{"compound": "ZrWS4", "space_group": "Cmm2", "method": "vdW-DF3-opt1", "volume [Å³/atom]": 19.8}
{"compound": "Cr2P", "space_group": "Fm-3m", "method": "PBEsol", "volume [Å³/atom]": 13.0, "measured": "Cr2P (Imm2): volume 12.10 Å³/atom (diffraction)"}
{"compound": "Ni8W", "space_group": "I4/mmm", "method": "N12", "volume [Å³/atom]": 10.9}
{"compound": "MoSrO4", "space_group": "I4_1/amd", "method": "LAK", "volume [Å³/atom]": 17.0, "measured": "MoSrO4 (I41/a): volume 14.59 Å³/atom (diffraction)"}
{"compound": "alpha-Fe2O3", "space_group": "R-3c", "system": "at 5 GPa", "method": "MACE-MPA-0 (machine-learned potential)", "volume [Å³/atom]": 10.6, "measured": "Fe2O3 (R-3c) at ambient pressure: volume 10.09 Å³/atom (diffraction)"}
{"compound": "CaIn2Sb", "space_group": "P4/mmm", "method": "PET-OMat-S (machine-learned potential)", "remark": "doubtful: it relaxed to a cell whose proportions differ from the given one's by over 8%", "volume [Å³/atom]": 27.7}
{"compound": "Pb2Co4Y2La", "space_group": "C2/m", "method": "SevenNet-l3i5 (machine-learned potential)", "volume [Å³/atom]": 20.7}
{"compound": "AlGaP2", "space_group": "P3m1", "method": "SevenNet-l3i5 (machine-learned potential)", "volume [Å³/atom]": 20.8}
{"compound": "CuAu-ordered Ga2PAs", "space_group": "P-4m2", "system": "+2% biaxial strain in the (001) plane", "method": "PET-OMat-S (machine-learned potential)", "volume [Å³/atom]": 22.8}
{"compound": "Ta2RuPt", "space_group": "Cmmm", "system": "+0.8% uniaxial strain along [001]", "method": "PBEsol", "volume [Å³/atom]": 15.8}
{"compound": "Lu2TiNbO7", "space_group": "Cm", "method": "r2SCAN", "volume [Å³/atom]": 14.8}
{"compound": "InHgN3O6", "space_group": "R3", "method": "HSE06", "volume [Å³/atom]": 15.3}
{"compound": "Ge3Si3N8", "space_group": "R3", "system": "+3% uniaxial strain along [0001]", "method": "r2SCAN", "volume [Å³/atom]": 10.6}
{"compound": "Mo4TaNb3", "space_group": "P4/mmm", "method": "LDA", "volume [Å³/atom]": 16.0}
{"compound": "Fe2Si", "space_group": "P-3m1", "method": "PBEsol", "volume [Å³/atom]": 10.4}
{"compound": "CdZnNa2As2", "space_group": "P-4m2", "method": "PET-OMat-S (machine-learned potential)", "volume [Å³/atom]": 22.8}
{"compound": "Ga5In2N5Sb2", "space_group": "R3m", "method": "r2SCAN", "volume [Å³/atom]": 16.5}
{"compound": "Sc2Gd2O", "space_group": "P4/mmm", "system": "pressure: 8 GPa", "method": "MACE-MPA-0 (machine-learned potential)", "volume [Å³/atom]": 20.3}
{"compound": "AgGaS2", "space_group": "P3m1", "method": "WC", "volume [Å³/atom]": 18.5, "measured": "AgGaS2 (I-42d): volume 21.15 Å³/atom (diffraction)"}
{"compound": "AgAlTe2", "space_group": "I-42d", "system": "at 1.5 GPa", "method": "HSE06", "volume [Å³/atom]": 29.9, "measured": "AgAlTe2 (I-42d) at ambient pressure: volume 29.31 Å³/atom (diffraction)"}
{"compound": "Ta3NaRb2Se9", "space_group": "P-3m1", "method": "SevenNet-0 (machine-learned potential)", "volume [Å³/atom]": 27.2}
{"compound": "MoWSi3C5", "space_group": "R3m", "system": "-4.5% (0001) biaxial strain", "method": "r2SCAN", "volume [Å³/atom]": 10.6}
{"compound": "TaGdO4", "space_group": "I4_1/a", "method": "MACE-MPA-0+D3(BJ) (machine-learned potential)", "volume [Å³/atom]": 12.9, "measured": "TaGdO4 (P2/c): volume 12.61 Å³/atom (diffraction)"}
{"compound": "rock-salt BeO", "method": "r2SCAN", "volume [Å³/atom]": 6.0, "measured": "BeO (P63mc): volume 6.90 Å³/atom (diffraction)"}
{"compound": "Na2GeMoN4", "space_group": "I-4", "method": "PET-OMat-S (machine-learned potential)", "volume [Å³/atom]": 14.5}
{"compound": "Ni5Zn", "space_group": "R32", "method": "PET-OMat-S (machine-learned potential)", "volume [Å³/atom]": 11.2}
{"compound": "TaZrSTe3", "space_group": "P3m1", "system": "+1.5% (0001) biaxial strain", "method": "HSE06+D3(BJ)", "volume [Å³/atom]": 24.6}
{"compound": "KH2OCl", "space_group": "Pmma", "method": "r2SCAN", "volume [Å³/atom]": 18.4}
{"compound": "In5P3Sb2", "space_group": "Imm2", "method": "r2SCAN", "volume [Å³/atom]": 29.2}
{"compound": "Mo2NbVSe8", "space_group": "Pmm2", "method": "r²SCAN+D3(BJ)", "volume [Å³/atom]": 20.8}
{"compound": "CuCo3Nb2", "space_group": "R-3m", "system": "+2% (10-10) biaxial strain", "method": "r2SCAN", "volume [Å³/atom]": 13.0}
{"compound": "Xe", "space_group": "Fm-3m", "method": "vdW-DF3-opt2", "volume [Å³/atom]": 56.9}